formula	symmetry	case	theory	remark	result	lab value
Sn3Ge4S3Te4	Cm, no. 8	-	rev-vdW-DF2	-	computed largest spacing between adjacent energy levels near the Fermi level 0.377 eV; computed occupied-unoccupied gap 0.377 eV	-
MgLaNO	Pmc21, no. 26	neutral point defect V_N, 32-atom supercell	HSE12s	-	computed largest spacing between adjacent energy levels near the Fermi level 0.820 eV; computed occupied-unoccupied gap 0.820 eV; M_tot per cell 1 μ_B; max. atomic spin moment m_s 0.060 μ_B	-
H4CdCN2OCl2	P-1, no. 2	point defect S_O, on 1 of 4 sublattice sites	revM06	-	computed largest spacing between adjacent energy levels near the Fermi level 6.004 eV; computed occupied-unoccupied gap 6.004 eV	-
Ni2SiO4	Fd-3m	Nb substituting for Ni, 1 in 8	DFT-PBEsol	doubtful: the moment doesn't fit the electron count, so bands are partly filled on this k-mesh	computed largest spacing between adjacent energy levels near the Fermi level 0.451 eV; computed occupied-unoccupied gap 0.000 eV	-
As2Se3 (arsenic(III) selenide)	C2/m, no. 12	point defect Ti_As (6-fold site), 12.5% Ti-doped	DFT-r2SCAN	-	computed largest spacing between adjacent energy levels near the Fermi level 0.653 eV; computed occupied-unoccupied gap 0.071 eV	As2Se3 (P21/c): band gap = 1.99 eV (an indirect gap, at 10 K, by electroabsorption, on a single crystal)
MgBrAt	C2/m, no. 12	-	HSE06+D3(BJ)	-	computed largest spacing between adjacent energy levels near the Fermi level 3.604 eV; computed occupied-unoccupied gap 3.604 eV	-
GaS	R-3m	Al substituting for Ga, 12.5% Al	optB86b-vdW	-	computed largest spacing between adjacent energy levels near the Fermi level 1.670 eV; computed occupied-unoccupied gap 1.670 eV	GaS (3-layer polytype, R-3m): band gap = 2.55 eV (film, room-temperature photoluminescence)
Mg2MnGaN4	Pmn21, no. 31	neutral point defect Ga_Mn, 32-atom supercell	B3LYP	doubtful	computed largest spacing between adjacent energy levels near the Fermi level 1.210 eV	-
InTaO4 (indium orthotantalate)	I41md, no. 109	neutral point defect V_O (next to 2 In and 1 Ta), 24-atom supercell	DFT-HSE06	-	computed largest spacing between adjacent energy levels near the Fermi level 2.545 eV; computed occupied-unoccupied gap 2.545 eV	-
BaAg2GeSe4	I222, no. 23	-	DFT-HSE06	-	computed largest spacing between adjacent energy levels near the Fermi level 1.048 eV; computed occupied-unoccupied gap 1.048 eV	band gap = 1.57 eV (orthorhombic)
Ag3TeSe3Br	R3m	-	DD-r2SCANH	-	computed largest spacing between adjacent energy levels near the Fermi level 1.909 eV; computed occupied-unoccupied gap 1.909 eV	-
Ba2ThCu2S5	C2/m, no. 12	point defect Mg_Cu, on 1 of 6 sublattice sites	DFT-HSE06	-	computed largest spacing between adjacent energy levels near the Fermi level 1.719 eV; computed occupied-unoccupied gap 0.000 eV	undoped Ba2ThCu2S5 (C2/m): band gap = 1.86 eV (single crystal, single-crystal optical measurement)
FrTl3I4	Cmmm	Mg substituting for Tl (site 1 of 2), 1 in 12	r2SCAN+rVV10	doubtful: it relaxed to a cell whose proportions differ from the given one's by over 8%	computed largest spacing between adjacent energy levels near the Fermi level 2.485 eV; computed occupied-unoccupied gap 0.000 eV	-
LaBi2AlO6	R3, no. 146	point defect Sr_La, on 1 of 4 sublattice sites	DFT-HSE06	doubtful: this method may have relaxed the cell to another structure than the given one	computed largest spacing between adjacent energy levels near the Fermi level 2.296 eV; computed occupied-unoccupied gap 1.202 eV	-
YAuO2	P63/mmc, no. 194	point defect Al_Y, on 1 of 8 sublattice sites	DFT-r2SCAN	-	computed largest spacing between adjacent energy levels near the Fermi level 2.197 eV; computed occupied-unoccupied gap 2.197 eV	-
BeTe (beryllium telluride)	P42/mnm, no. 136	-	DD-RSH-CAM+SOC	-	computed largest spacing between adjacent energy levels near the Fermi level 2.599 eV; computed occupied-unoccupied gap 2.599 eV	BeTe (F-43m): band gap = 2.8 eV
NaLaNiWO6	P21/m, no. 11	neutral point defect V_O (site 4 of 4), 40-atom supercell	DFT-HSE06	doubtful	computed largest spacing between adjacent energy levels near the Fermi level 0.817 eV	-
W4STe7	Pm	Se substituting for Te (site 6 of 7), 1 in 14	DFT-HSE06	-	computed largest spacing between adjacent energy levels near the Fermi level 0.970 eV; computed occupied-unoccupied gap 0.970 eV	-
TlSe-type InGaTe2	I4/mcm	Au substituting for In, 25% Au	B3PW91	-	computed largest spacing between adjacent energy levels near the Fermi level 0.644 eV; computed occupied-unoccupied gap 0.644 eV	-
Ba2LaTaO6	C2/m, no. 12	point defect Rb_Ba, 12.5% Rb-doped	DFT-HSE06	-	computed largest spacing between adjacent energy levels near the Fermi level 4.900 eV; computed occupied-unoccupied gap 0.117 eV; M_tot per cell 1 μ_B; max. atomic spin moment m_s 0.153 μ_B	-
β-CuCNS	P63mc, no. 186	point defect Hf_Cu, on 1 of 8 sublattice sites	DD-r2SCANH	doubtful	computed largest spacing between adjacent energy levels near the Fermi level 1.897 eV	undoped CuCNS (P63mc): band gap = 3.6 eV
zircon (ZrSiO4)	-	point defect Cd_Zr, on 1 of 6 sublattice sites	r2SCAN+rVV10	doubtful: the moment doesn't fit the electron count, so bands are partly filled on this k-mesh	computed largest spacing between adjacent energy levels near the Fermi level 4.489 eV; computed occupied-unoccupied gap 0.000 eV	undoped ZrSiO4 (body-centred tetragonal, I41/amd): band gap = 6.5 eV (approximate experimental value)
Ga6Al2As7Sb	Pmm2	S substituting for As (site 3 of 4), 1 in 14	DFT-HSE06	-	computed largest spacing between adjacent energy levels near the Fermi level 1.101 eV; computed occupied-unoccupied gap 0.000 eV	-
InGaZnO4	R3m	Ta substituting for Ga, 1 in 4	DFT-HSE06	-	computed largest spacing between adjacent energy levels near the Fermi level 2.608 eV; computed occupied-unoccupied gap 0.000 eV	undoped InGaZnO4 (R-3m): band gap = 3.27 eV (powder, optical gap)
CrSbS3 (chromium antimony trisulfide)	Pnma, no. 62	-	B3LYP	-	computed largest spacing between adjacent energy levels near the Fermi level 2.297 eV; computed occupied-unoccupied gap 2.297 eV; max. atomic spin moment m_s 2.974 μ_B	band gap = 0.9 eV (resistivity against temperature), ordered moment = 2.37 μB (for Cr, neutron powder diffraction)
β-MgMoO4	C2/m	Bi substituting for Mo (site 1 of 2), 1 in 4	DFT-r2SCAN	-	computed largest spacing between adjacent energy levels near the Fermi level 1.984 eV; computed occupied-unoccupied gap 0.350 eV	undoped MgMoO4 (C2/m): band gap = 4.97 eV (single crystal, optical absorption edge)
Pb3Ga3Ge2SbO14	P321, no. 150	neutral point defect Sb_Ga, 46-atom supercell	DFT (LDA)	-	computed largest spacing between adjacent energy levels near the Fermi level 2.524 eV; computed occupied-unoccupied gap 2.524 eV	-
ordered In0.5Al0.5N	R3m, no. 160	neutral point defect In_Al (site 2 of 2), 32-atom supercell	DFT-PBEsol	-	computed largest spacing between adjacent energy levels near the Fermi level 0.506 eV; computed occupied-unoccupied gap 0.506 eV	In0.5Al0.5N (alloy, wurtzite, P63mc): optical gap = 2.56 eV (film, sputtered on sapphire, degenerate n-type 10^20-10^21 cm-3, Burstein-Moss shifted)
Ge7SSe5Te	Cm, no. 8	point defect P_Se (site 4 of 5), on 1 of 15 sublattice sites	DFT-HSE06	-	computed largest spacing between adjacent energy levels near the Fermi level 0.274 eV; computed occupied-unoccupied gap 0.000 eV	-
Al6P4AsSb	Pm, no. 6	neutral point defect V_As, 48-atom supercell	DFT-HSE06	doubtful: a hybrid seldom loses a moment, so this one has probably kept a false state from its start	computed largest spacing between adjacent energy levels near the Fermi level 0.678 eV; computed occupied-unoccupied gap 0.000 eV; M_tot per cell 0.000 μ_B; max. atomic spin moment m_s 0.000 μ_B	-
NbI5	P21/c	-	HSE06+D3(BJ)	-	computed largest spacing between adjacent energy levels near the Fermi level 1.384 eV; computed occupied-unoccupied gap 1.384 eV	NbI5 (phase not stated): band gap = 1.0 eV
BaZrAs2O8	P-3, no. 147	-	optB86b-vdW	-	computed largest spacing between adjacent energy levels near the Fermi level 4.282 eV; computed occupied-unoccupied gap 4.282 eV	-